icosahedral boron arsenide (B6As), (01-12) face by HSE06, with the vacuum from r2SCAN+rVV10 → ionisation energy by HSE06 6.49 eV, electron affinity by HSE06 at the most stable face 3.02 eV
rhombohedral BiAlO3 (space group R3c) by r2SCAN+rVV10 → hole mass in the heaviest direction 2.52 mₑ, holes' distance to the next band at their edge 0.72 eV, electrons' least distance to the next band, among the states near their edge 1.88 eV, holes' least distance to the next band, among the states near their edge 0.24 eV
GaP doped to 10^20 cm⁻³ with magnesium, grown at 1000 °C in 10^−1 bar of hydrogen with the anion chemical potential a fraction 0.3 of the way from the anion-poor to the anion-rich limit, and subsequently annealed at 550 °C by VASP (PBEsol) → log10 of the holes per cm³ 19.87, log10 of the compensating charge per cm³ 18.95, supersaturation 0.379 eV
Cu3Au-type PtCu3 by r²SCAN → formation energy -0.16 eV per atom [observed: formation enthalpy = -43.2 kJ/mol]
PbGe3Se4 (space group Pm) by rev-vdW-DF2 → volume 24.9 Å³ per atom
GdYCu4 (space group Imm2) by r²SCAN → formation energy -0.22 eV per atom
LiSiS (space group P-3m1) by r²SCAN → volume 18.7 Å³ per atom
CuGaSiSe4 (space group I-4) by HSE06 → theoretical least direct gap 2.69 eV